First-principles data

PtS2, sheet by AM05 → ionization energy 6.25 eV
ordered W0.5Mo0.5Se2 (Pmmn, no. 59), uniaxial [001] strain of -3% by PBE0 → calculated smallest direct gap 2.263 eV; vs measured: unstrained W0.5Mo0.5Se2 (alloy, P63/mmc): smallest direct gap 1.6 eV (80 K, reflectance)
2H-AlN, under biaxial strain of -2.4% in the (0001) plane by PBEsol+D3(BJ) → lowest optical phonon at the zone centre (negative if imaginary) 222.4 cm⁻¹
SnCdS2 (P4/mmm, no. 123) by DFT-PBE (remark: doubtful) → mean Fermi velocity 7.108 10⁵ m/s
AlB3N2As2 (Pmm2, no. 25) by rev-vdW-DF2 → mean electron mass 0.47 m_e
AuCu5Sn4Bi2 (Cm, no. 8), under biaxial strain of -1.5% in the (001) plane by DFT-PBEsol (remark: doubtful) → energy relative to the unstrained cell 4.746 meV/atom
W2MoSi6 (C222, no. 21) by PET-OMat-S (machine-learned potential) → shear modulus (Hill average) 128.0 GPa, Young's modulus (Hill average) 318.6 GPa, Poisson's ratio (Hill average) 0.244, longitudinal speed of sound in a polycrystal 6.636 km/s, transverse speed of sound in a polycrystal 3.861 km/s, elastic Debye temperature 534.5 K
InAuS3 (C2/c) by DFT (r2SCAN) → energy of formation -0.35 eV/atom
Hf2SnSiO8 (I-4m2, no. 119), under biaxial strain of +2% in the (001) plane by DFT (r2SCAN) → strain normal to the (001) plane -1.224 %
ordered Ga0.5Al0.5Sb (R3m, no. 160) by PET-OMAD-S (machine-learned potential) → energy of formation -0.12 eV/atom
ordered Ge0.75Si0.25 (C2/m, no. 12) by DFT (r2SCAN) (remark: without LO-TO splitting) → top optical phonon 458 cm-1
CoNiO4, two-dimensional (2D) nanosheet by WC → net moment 0.16 μB/atom
Hf2RuN3 (I4/mmm, no. 139) by WC → density of states within about 0.2 eV of the Fermi level 0.362 states/eV per atom
InAuSb2 (P-4m2, no. 115) by DFT-PBEsol → energy of formation 0.08 eV/atom
CdCl2, two-dimensional (2D) nanosheet, strained +0.8% along both in-plane axes by hybrid DFT (HSE06) → ionization energy 8.88 eV
cuprostibite (Cu2Sb) by rVV10 → calculated band gap 0.00 eV; vs measured: band gap 0 eV (a metal, no gap)
PdFe3 (C2/m, no. 12) by DFT (r2SCAN) (remark: not the ground state) → calculated band gap 0.00 eV
Zr2NbCN2 (Pm) by DFT-PBEsol → density 6.975 g/cm³, mean distance to the nearest neighbour 2.177 Å, lattice constant a 5.244 Å, lattice constant b 2.993 Å, lattice constant c 5.406 Å, β of the conventional cell 117.7 °
wurtzite-derived ZnSiN2, uniaxial [010] strain of -1.5% by PBE+D3(BJ) → volume 10.2 Å³/atom
TaOS (Cmmm), at 4 GPa by DFT-PBE → calculated band gap 0.00 eV
TlAuBi2 (P4/mmm, no. 123) by rSCAN (remark: doubtful: the k-mesh, or the interpolation on it, may be too coarse) → density of states within about 0.2 eV of the Fermi level 0.528 states/eV per atom, mean Fermi velocity 8.251 10⁵ m/s
Cu4Sn2SiGeO12 (R3, no. 146) by MACE-MPA-0 (machine-learned potential) → lowest optical phonon at the zone centre (negative if imaginary) 85.83 cm⁻¹
Ga2AlAs3 (Imm2, no. 44), uniaxial [010] strain of +0.8% by GLLB-SC → calculated band gap 1.31 eV
AuAgPdSn (P3m1) by PET-OMat-S (machine-learned potential) (remark: without LO-TO splitting) → top optical phonon 173 cm-1
Pt2Cu3Al5 (P4/mmm, no. 123), under biaxial strain of -1.5% in the (001) plane by PET-OMat-S (machine-learned potential) → volume 13.8 Å³/atom
Rb2Au2I5Cl (Cm, no. 8), biaxially strained by -3% in the (100) plane, cell otherwise fixed by mBJ → calculated band gap 0.39 eV
HfSi5N8 (I-4, no. 82) by PET-MAD-S 1.6 (machine-learned potential) → bulk modulus 240 GPa
Sn4CSi3 (Pmm2) by DFT (r2SCAN) → volume 24.1 Å³/atom
Eu3STe2 (P-3m1, no. 164) by DFT (r2SCAN) → shear modulus (Hill average) 28.98 GPa, Young's modulus (Hill average) 70.15 GPa, elastic constant C11 75.51 GPa, elastic constant C12 18.10 GPa, elastic constant C13 27.02 GPa, elastic constant C33 67.92 GPa
RbBiTe2 (P63/mmc, no. 194) by MACE-MPA-0 (machine-learned potential) → shear modulus (Hill average) 11.62 GPa, Young's modulus (Hill average) 29.33 GPa, elastic constant C11 36.91 GPa, elastic constant C12 14.46 GPa, elastic constant C13 11.54 GPa, elastic constant C33 36.11 GPa
Cr2Tl (I4/mmm, no. 139), uniaxial [001] strain of +1.5% by SevenNet-0 (machine-learned potential) → lowest optical phonon at the zone centre (negative if imaginary) 82.42 cm⁻¹
BN (Fmm2, no. 42), uniaxial [010] strain of -2% by rev-vdW-DF2 → longest distance from N to its first shell of neighbours 1.449 Å, mean transverse strain -0.003 %